| compound | symmetry | theory | atomic volume [Å³ per atom] | measured |
|---|---|---|---|---|
| KEu2MoO6 | C2/m | DFT-r2SCAN | 15.0 | - |
| Cs2NpTa3O12 | R-3m | DFT-r2SCAN | 16.6 | - |
| Mn3FeRh12 | P4/mmm | DFT-r2SCAN | 13.7 | - |
| Sr7Ag2Au2 | Imm2 | DFT-r2SCAN | 36.2 | - |
| Rb2CuPu3O12 | P-1 | r2SCAN+U | 17.2 | - |
| WIr2Pt4 | C2/m | DFT-r2SCAN | 15.0 | - |
| CeMgPN | R-3m | DFT-r2SCAN | 18.5 | - |
| C11H9N5O6 | P-1 | r2SCAN+rVV10 | 9.6 | - |
| Ca2Pd3In5 | Cmc2_1 | DFT-r2SCAN | 22.0 | - |
| CaPd3B | P21/m | DFT-r2SCAN | 15.6 | - |
| ZnSnP4O12 | C2/c | DFT-r2SCAN | 13.1 | - |
| Ca2BiInO6 | P2_1/c | DFT-r2SCAN | 13.2 | - |
| dufrenoysite Pb2As2S5 | - | DFT-r2SCAN | 24.9 | volume 23.64 Å³/atom (diffraction) |
| Cs2AcPu3O12 | C2/m | r2SCAN+U | 17.8 | - |
| NaTi2Cl6 | C2/m | r2SCAN+U | 24.0 | - |
| C16H6F4N4 | P21/c | r2SCAN+rVV10 | 10.4 | - |
| C15H11Cl2NO4 | P-1 | r2SCAN+rVV10 | 10.7 | - |
| La3Ni2Cu9 | Immm | DFT-r2SCAN | 16.5 | - |
| KCu3F8 | C2/m | DFT-r2SCAN | 12.5 | - |
| CaAl2As2 | R-3m | DFT-r2SCAN | 23.3 | - |
| K2NaBiSb2 | Ibam | r2SCAN+rVV10 | 36.6 | - |
| BiSc4N2S | P-6m2 | DFT-r2SCAN | 16.0 | - |
| Ni5PdGa2 | Pbam | DFT-r2SCAN | 11.7 | - |
| NbIBr3Cl | P-1 | r2SCAN+rVV10 | 31.9 | - |
| YPdAgIn | F-43m | DFT-r2SCAN | 20.1 | - |
| NbRhCuIn | F-43m | DFT-r2SCAN | 15.8 | - |
| Pr2Fe17C3 | R-3m | DFT-r2SCAN | 12.9 | - |
| HfZrBi | Pnma | DFT-r2SCAN | 23.5 | - |
| AcSF | P4/nmm | DFT-r2SCAN | 21.1 | - |
| NaCdVCl6 | P-31c | r2SCAN+U+rVV10 | 23.7 | - |
| TiRhPtZn | F-43m | DFT-r2SCAN | 14.3 | - |
| LaAuTe2 | Pm | r2SCAN+rVV10 | 30.3 | - |